MACE-MPA-0 (machine-learned potential) gives Mn3Pt12Ga in P4/mmm, tetragonal a formation energy per atom of -0.39 eV atom⁻¹.

MACE-MPA-0 (machine-learned potential) predicts that LiNbO3-type ZnSnO3 in R3c has a formation energy per atom of -1.68 eV atom⁻¹.

LDA gives a sheet of HfSSe in C2/m, monoclinic (2-layer) an IP of 5.99 eV.

PET-OMat-S (machine-learned potential) predicts that Ti5MoSi4 in P4/m, tetragonal has a bulk modulus K of 155 GPa.

mTASK predicts that CsI2F in P4/mmm, tetragonal has an electron band mass of 0.42 mₑ.

SCAN+rVV10 predicts that Mg2Cd3S3Te2 in R3m, rhombohedral has a directional harmonic mean hole mass ⟨1/m_h*⟩⁻¹ of 0.333 mₑ.

r²SCANh gives beta-mercuric sulfide in F-43m, cubic a calculated largest gap near E_F of 0.370 eV and a calculated E_LUMO − E_HOMO of 0.370 eV. Measurements on HgS (F-43m) find an optical gap of 0.54 eV (film, absorption edge from transmission and reflection).

PBEsol predicts that Co substituting for W in CaWO4 in C2/c (1 in 4) has a total spin moment m_s of the cell of 1 μ_B and a maximum spin magnetic moment on a single atom of 0.491 μ_B.

r²SCAN gives the (001) Ti5Mo surface in P-1, triclinic (19.8 Å thick film) a DOS within ~0.2 eV of E_F of 1.322 states/eV per atom.

HSE12 predicts that the (110) surface of Co2Pd3Ni4 in C2/m (10.2 Å film) has a magnetic moment of 0.98 Bohr magnetons per atom.

M08-HX gives YScIn4N6 in C2/m, monoclinic a calculated band gap of 4.47 eV.

MS-B86bl gives a neutral interstitial He atom in TaPd5Al in P4/mmm, tetragonal (28 atoms per supercell) a DOS within ~0.4 eV of E_F of 0.439 states/eV per atom.

PBEsol gives the (001) CrAsTe surface in P213, cubic (9.4 Å thick film) a maximum spin magnetic moment on a single atom of 2.941 μ_B.

HSE06 gives the (11-20) Ag2CuAl2 surface in R3m, rhombohedral (7.1 Å thick film) (remark: doubtful: it includes the strain energy of another functional's geometry) a γ_surf of 0.99 J m⁻².

HSE06 predicts that a neutral B vacancy (site 2 of 5) in LiB6C in Amm2 (64-atom cell) has a calculated largest gap near E_F of 0.745 eV, a calculated E_LUMO − E_HOMO of 0.745 eV, a total spin moment m_s of the cell of 1 μ_B and a maximum spin magnetic moment on a single atom of 0.289 μ_B.

rev-vdW-DF2 predicts that PbCdSn2Te4 in C2/m (remark: doubtful: it includes the strain energy of another functional's geometry) has a formation energy per atom of -0.32 eV atom⁻¹.

r²SCAN+SOC predicts that HfZrAu2 in P4mm, tetragonal has a DOS within ~0.4 eV of E_F of 0.491 states/eV per atom.

PBEsol gives the (100) Rb2PtAs2 surface in Cmcm, orthorhombic (13.2 Å thick film) a γ_surf of 0.27 J m⁻².

r²SCAN+D3(BJ) gives Nb2MoWSe8 in Pmm2 a formation energy per atom of -0.82 eV atom⁻¹.

r²SCAN predicts that the (010) Sr2Cu surface in Pnma, orthorhombic (8.6 Å thick film) has an average nearest-neighbor distance ⟨d_NN⟩ of 2.873 Å, an extent of the slab's atomic coordinates along the surface normal of 6.528 Å and a minimum interatomic distance of 2.396 Å.

PBEsol predicts that the (10-10) Be2Re surface in P63/mmc, hexagonal (11.3 Å thick film) has a DOS within ~0.2 eV of E_F of 0.466 states/eV per atom.

PET-OMat-S (machine-learned potential) gives CrTiSiN in R3m, rhombohedral a second-order elastic constant C44 of 15.49 GPa, a Hill-averaged Poisson ratio of 0.431, a v_L (polycrystal) of 6.176 km/s, an aggregate shear-wave velocity V_S of 2.156 km/s and a Debye temperature from elastic wave velocities of 321.4 K.

rev-vdW-DF2 predicts that a sheet of Li2H6PtO6 in P-3 (2 layers) has an electron affinity χ of 1.91 eV.

r²SCAN+D3(BJ)-ATM predicts that Sb at the Te position (site 3 of 4) in MgCd5S2Te4 in P3m1, trigonal (site fraction 1/12) (remark: doubtful: it includes the strain energy of another functional's geometry) has a substitutional energy of 1.72 eV.